Calculated properties

- BeP2 (space group P21/c): HSE06 cell volume per atom 16.1 Å3/atom
- W$_{3}$SeS (space group Cmcm, no. 63): GFN1-xTB (tight binding) cell volume per atom 16.9 Å3/atom
- Sc$_{4}$CSe$_{3}$ (space group I4/mmm, no. 139): PBEsol cell volume per atom 18.1 Å3/atom
- Ti$_{2}$NbTaCo$_{4}$Si$_{4}$ (space group Pmm2, no. 25): PET-OMat-S (machine-learned potential) cell volume per atom 13.4 Å3/atom
- Cu$_{6}$BiSbSe$_{8}$ (space group Amm2, no. 38): PBEsol cell volume per atom 22.7 Å3/atom
- PdAu2Sn4 (space group C2/m): r2SCAN cell volume per atom 23.0 Å3/atom
- V$_{4}$AuSiB$_{2}$ (space group Amm2, no. 38): MACE-MPA-0 (machine-learned potential) cell volume per atom 12.5 Å3/atom
- Ti$_{4}$Ni$_{7}$AgAl$_{4}$ (space group P$\bar{4}$3m, no. 215): HSE06 cell volume per atom 13.0 Å3/atom
- TiV$_{3}$O$_{8}$ (space group C222, no. 21): CHGNet 0.3.0 (machine-learned potential) cell volume per atom 11.6 Å3/atom
- PdIn$_{4}$ (space group P4/nbm, no. 125): MACE-MPA-0 (machine-learned potential) cell volume per atom 24.4 Å3/atom
- TiNiGe half-Heusler: HSE06 cell volume per atom 14.7 Å3/atom
- MgNi$_{2}$In (space group P6$_{3}$/mmc, no. 194): PBEsol cell volume per atom 14.9 Å3/atom
- YHfN$_{2}$ (space group R$\bar{3}$m, no. 166): r2SCAN cell volume per atom 12.9 Å3/atom
- BaPbHfNbO$_{6}$ (space group F$\bar{4}$3m, no. 216): PBEsol cell volume per atom 13.7 Å3/atom
- As$_{2}$S$_{3}$ (space group C2, no. 5): SevenNet-l3i5+D3(BJ) (machine-learned potential) cell volume per atom 22.4 Å3/atom; vs expt.: As2S3 (P21/c): volume 23.38 Å³/atom (diffraction)
- Ce2Fe2O3S2 (space group I4/mmm): MACE-MPA-0 (machine-learned potential) cell volume per atom 15.8 Å3/atom